First-principles data

Crystal, Space group, Case, lab value, Functional, Remark, Result
ordered Mg₀.₅Hg₀.₂₅Zn₀.₂₅Se₀.₂₅Te₀.₇₅, "Pm, monoclinic", -, -, PET-OMat-S (machine-learned potential), -, energy relative to the ordered Pmm2 structure -19.72 meV atom⁻¹
InSbSeTe₂, "R3m, rhombohedral", -, -, TPSS, -, theoretical VBM–CBM gap 0.20 eV
Cd₂AuZn₃, "R-3m, rhombohedral", -1% biaxial strain parallel to (0001), -, vdW-DF, -, N(E) within ~0.2 eV of EF 0.258 states/eV per atom
Sr₂TeCl₂, "R-3m, rhombohedral", cell parameters taken from Sr₂TeBr₂, -, HSE06+D3, -, theoretical smallest valence-to-conduction band gap at the same k-point 3.839 eV; Hill-averaged shear modulus GH 4.71 GPa; isotropic Young's modulus in the Voigt–Reuss–Hill (VRH) scheme 11.26 GPa; C11 39.81 GPa; C12 8.17 GPa; C13 -0.38 GPa
hcp gallium, -, -, -, WC, -, N(E) within ~0.2 eV of EF 0.386 states/eV per atom; mean carrier speed at the Fermi energy 16.00 10⁵ m/s; energy relative to the Pa-3 phase -19.41 meV atom⁻¹
ordered BiTeI₀.₅Cl₀.₅, "P3m1, trigonal", -, -, DD-RSH-CAM, -, theoretical VBM–CBM gap 1.48 eV
V₆CrRu, "P4/mmm, tetragonal", -, -, PBEsol, -, mean atomic volume 12.6 Å^3/atom
SmNi₂Sb₂, "I4/mmm, tetragonal", -, -, PBEsol, not the ground state, net magnetic moment μ 1.15 μ_B/atom
SrPb₃, "Pm-3m, cubic", -, -, GW (G₀W₀@PBE), doubtful, N(E) within ~0.2 eV of EF 0.466 states/eV per atom; mean carrier speed at the Fermi energy 3.892 10⁵ m/s
CoCu₇, "Fm-3m, cubic", -, -, rVV10, not the ground state, theoretical VBM–CBM gap 0.00 eV
In4AlP4Sb, Imm2, -, -, GAM, -, polycrystalline shear wave velocity 2.712 km s⁻¹; elastic-constant Debye temperature TD 298.8 K
Mn2Fe3Pt5, P4/mmm, -, -, AM05, not the ground state; doubtful: it includes the strain energy of another functional's geometry, ΔHf -0.20 eV/atom
Li₂SiTe₃, "Imm2, orthorhombic", -, -, HSE06, -, theoretical VBM–CBM gap 0.87 eV
BaPbSn₂O₆, "P4/mmm, tetragonal", -, -, r2SCAN, -, crystal density 8.118 g/cm^3; mean NN distance 2.219 angstrom; unit-cell edge length a 4.110 angstrom; unit-cell edge length c 8.211 angstrom; mean distance between the lead site and the 12 closest atoms 2.895 angstrom
Ca2RuPtO6, C2/m, -, -, PET-OMat-S (machine-learned potential), without LO-TO splitting, top zone-centre optical mode 602 1/cm
C2H6Cd, P21/c, +6.75% shear strain between [010] and [100], -, rVV10, -, CBM effective mass 0.91 m_e
YSc3BN5, Imm2, -, -, PBEsol, -, ΔHf -1.25 eV/atom
cubic perovskite SrTaO3, Pm-3m, -, -, rMS-RPBEl, -, N(E) within ~0.2 eV of EF 0.232 states/eV per atom
CaIrO3-type aluminum oxide, -, at 3 GPa, Al2O3 (R-3c) at ambient pressure: volume = 8.48 Å³/atom (diffraction), HSE06, -, mean atomic volume 8.0 Å^3/atom
HfZrTaSe6, P3m1, +1% biaxial strain in the (0001) plane, -, r²SCAN+D3(BJ), -, N(E) within ~0.2 eV of EF 0.312 states/eV per atom; elastic strain energy 2.189 meV atom⁻¹; half-trace of the in-plane stress tensor (compression negative) 1.448 GPa
ordered Hf₀.₂₅Zr₀.₇₅S₁.₅Se₀.₅, "R-3m, rhombohedral", -, -, PBEsol, without LO-TO splitting, top zone-centre optical mode 322 1/cm
Sc₄P₂SbAsO₁₆, "Immm, orthorhombic", "+2.4% [010] uniaxial strain, lateral dimensions fixed", -, HSE06, -, theoretical VBM–CBM gap 2.78 eV
Rb2MgBr2Cl2, I4/mmm, on the lattice of Cs2MgBr2Cl2, -, DD-RSH-CAM, -, theoretical smallest valence-to-conduction band gap at the same k-point 7.471 eV
MnCo₂Zn₃, "Cmmm, orthorhombic", "(001) plane strained biaxially by +1%, remaining dimensions unchanged", -, r2SCAN, -, net magnetic moment μ 1.05 μ_B/atom